Computed values

CaAgAsO<sub>4</sub> in I-4, no. 82 | AFQMC | E<sub>coh</sub> per atom 4.451 eV per atom
B2 YZn, at 0.5 GPa | DFT (PBEsol) | elastic tensor component C<sub>44</sub> 47.66 GPa | Poisson's ratio ν<sub>H</sub> in the Hill approximation 0.281 | polycrystalline P-wave velocity 4.391 km/s | isotropic aggregate V<sub>S</sub> 2.425 km/s | Θ<sub>D</sub> (elastic) 288.7 K; vs measured: YZn (Pm-3m) at ambient pressure: C44 47.3 GPa (single crystal, single-crystal measurement), Debye temperature 306.8 K (single crystal, from elastic constants, single-crystal elastic constants)
InGaAs<sub>2</sub> in P4/nmm, no. 129 | HISS | calculated band-gap energy 0.0 eV; vs measured: Ga0.5In0.5As (alloy, F-43m): band gap 0.72 eV (polycrystal, 300 K, direct, n = 5e16 to 2.5e18 cm-3, photoconductivity)
CaNiC<sub>2</sub> in Amm2, no. 38 | HSE06 hybrid DFT | heat of formation -0.2 eV per atom
K2NiF4-type Ca<sub>2</sub>SiO<sub>4</sub> in I4/mmm, no. 139, +0.8% uniaxial strain along [110] | HSE06 hybrid DFT | calculated band-gap energy 6.2 eV
Sr2Au3Ge in R-3m, +0.75% biaxial strain in the (0001) plane | DFT (PBEsol) | calculated band-gap energy 0.0 eV
Nb<sub>2</sub>Fe in P-3m1, no. 164, on the lattice of Nb2Ru | HSE06 hybrid DFT (remark: doubtful; without LO-TO splitting) | highest-frequency Γ mode without LO–TO splitting 236 cm-1
Fe<sub>3</sub>CoNi<sub>2</sub> in P4/mmm, no. 123 | r2SCAN meta-GGA | cell volume per atom 11 Å³ per atom